Simulation summary

When tetragonal K3SeO4F in I4/mcm (+2.25% [100]/[001] shear strain) is calculated with r2SCAN, the calculated E_gap is 4.84 eV.
We ran r2SCAN+D3(BJ) on trigonal V2Pt2Se5Te3 in P3m1 (AFM, alternating (0001) planes) (remark: doubtful: it includes the strain energy of another functional's geometry) and found that its energy relative to the ferromagnetically initialized configuration is -1.17 meV per V atom.
We ran PBEsol on rhombohedral CaSrPBr in R3m and found that its frequency of the lowest Γ-point optical mode (negative values denote imaginary frequencies) is 72.84 cm⁻¹.
When tetragonal MnPt2 in I41/amd is calculated with PBEsol, the near-Fermi-level density of states (DOS, window half-width ≈ 0.4 eV) is 0.677 states/eV per atom and the largest single-site spin moment (m_max) is 3.593 μ_B.
We ran HSE06 on CrRuIr2 in P4/mmm (on the lattice of NbRuIr2) (remark: doubtful) and found that its near-Fermi-level density of states (DOS, window half-width ≈ 0.2 eV) is 0.529 states/eV per atom, its spin polarisation of the electronic states near the Fermi level is 19.86 % and its largest single-site spin moment (m_max) is 3.289 μ_B.
We ran rVV10 on monoclinic PtTaNbTe6 in Cm (-3% (001) biaxial strain) and found that its atomic volume is 27.1 Å3/atom.
We ran HSE06 on tetragonal FeBiO4 in I41/a (remark: doubtful) and found that its calculated E_gap is 1.08 eV.
We ran r2SCAN on orthorhombic Fe2CoAl2Ga2 in Fmmm (-1.5% (001) biaxial strain) and found that its near-Fermi-level density of states (DOS, window half-width ≈ 0.2 eV) is 0.365 states/eV per atom, its total energy per atom referenced to zero strain is 7.361 meV atom⁻¹ and its average in-plane normal stress (+ tensile, − compressive) is -6.145 GPa.
We ran LDA on CoPt3Al12 in P4/mmm and found that its near-Fermi-level density of states (DOS, window half-width ≈ 0.4 eV) is 0.404 states/eV per atom.
When orthorhombic TiRhCoCu in Pmmm is calculated with LDA (remark: doubtful: it includes the strain energy of another functional's geometry), the formation energy from the elements is -0.41 eV per atom.
When C (diamond, Fd-3m) is measured, the smallest direct gap is 7.3 eV (298 K). When monoclinic carbon (C) in C2/m is calculated with DSH, the calculated direct band gap is 6.326 eV.
When orthorhombic IrPt2Cu3 in Pmmm (at the lattice parameters of CoPt2Cu3) is calculated with LDA, the near-Fermi-level density of states (DOS, window half-width ≈ 0.2 eV) is 0.703 states/eV per atom.
We ran PBEsol on triclinic ordered Hf2.5Zr0.5Se4 in P1 and found that its atomic volume is 21.3 Å3/atom.
We ran HSE06+D3 on monoclinic GaBiS in C2/m (+1% biaxial strain parallel to (100), zero out-of-plane strain) and found that its calculated E_gap is 0.81 eV.
When monoclinic SnSbSe2 in P21/m (-0.5% (001) biaxial strain) is calculated with SevenNet-l3i5 (machine-learned potential), the total energy per atom referenced to zero strain is 0.106 meV atom⁻¹ and the average in-plane normal stress (+ tensile, − compressive) is -0.124 GPa.
We ran HSE06+D3(BJ) on orthorhombic C2N2O3 in Pnma and found that its atomic volume is 14.8 Å3/atom.
We ran r2SCAN on Co4Al3Si in P4/mmm (at 10 GPa) and found that its total magnetic moment per atom is 0.18 μB per atom.
We ran PBEsol on SrZnF4 in I41/a (+1% biaxial strain in the (100) plane) and found that its optical transition energy (median) is 12.86 eV, its total energy per atom referenced to zero strain is 0.302 meV atom⁻¹ and its average in-plane normal stress (+ tensile, − compressive) is 0.717 GPa.
When monoclinic Ag4SiCS6 in Pm is calculated with PBEsol, the optical transition energy (median) is 4.066 eV.
When hexagonal Nb4InSnC2 in P-6m2 is calculated with r2SCAN, the B_0 is 165 GPa.
We ran PET-OMat-S (machine-learned potential) on YAl5B2N8 in P3m1 (remark: without LO-TO splitting) and found that its highest optical phonon frequency at Γ is 1123 cm⁻¹.
We ran PBEsol on In3AlP4 in R-3m (-1.5% uniaxial strain along [0001]) and found that its atomic volume is 19.1 Å3/atom.
Measurements on unstrained Sr2SnO4 (Cmce) find an optical gap of 4.6 eV (roughly, at an unstated temperature, by optical absorption). When tetragonal strontium orthostannate (Sr2SnO4) in P42/ncm ([001] axis strained uniaxially by -1%) is calculated with HSE06, the calculated direct band gap is 4.649 eV, the optical transition energy (median) is 10.94 eV, the total energy per atom referenced to zero strain is 0.771 meV atom⁻¹ and the longitudinal stress in uniaxial tension (+) or compression (−) is -1.533 GPa.
When monoclinic TaPt3Se8 in C2/m is calculated with HSE03, the near-Fermi-level density of states (DOS, window half-width ≈ 0.4 eV) is 0.222 states/eV per atom.
When monoclinic Na2Al2As3 in P21/c (+2.4% (010) biaxial strain) is calculated with PBEsol (remark: without LO-TO splitting), the highest optical phonon frequency at Γ is 365 cm⁻¹.
We ran PBEsol+SOC on cubic Ag2MnI6 in Fm-3m and found that its total magnetic moment per atom is 0.36 μB per atom.
We ran HSE12 on orthorhombic Li2InNiF8 in Cmmm and found that its calculated E_gap is 4.05 eV.
When triclinic C4H4GaI3N2 in P-1 is calculated with HSE06+D3(BJ), the calculated direct band gap is 3.342 eV.
Experiment gives NaCrSe2 (R-3m) an ordered moment of 2.3 μB (for Cr, neutron diffraction). When trigonal NaCrSe2 in P-3m1 is calculated with PBEsol, the largest single-site spin moment (m_max) is 2.955 μ_B, the magnetocrystalline anisotropy energy (MAE, easy axis positive) is 0.007 meV atom⁻¹, the MCA energy density (+ easy axis, − easy plane) is 0.054 MJ/m³ and the orbital contribution to the magnetic moment of the most magnetic element is 0.004 μ_B.
We ran PET-OMat-S (machine-learned potential) on MgHgS2 in Cm (+2% biaxial strain in the (001) plane, other dimensions held) and found that its total energy per atom referenced to zero strain is 7.017 meV atom⁻¹ and its average in-plane normal stress (+ tensile, − compressive) is 2.158 GPa.
We ran HSE06 on InAl3PAs3 in Pmm2 (-1.6% uniaxial strain along [001]) and found that its largest In–ligand distance in the first coordination shell is 2.595 Å and its mean transverse strain ε_trans is 0.538 %.
When monoclinic germanium tetrahydride (GeH4) in C2/c (P = 2 GPa) is calculated with rev-vdW-DF2, the conduction-band effective mass is 0.50 mₑ.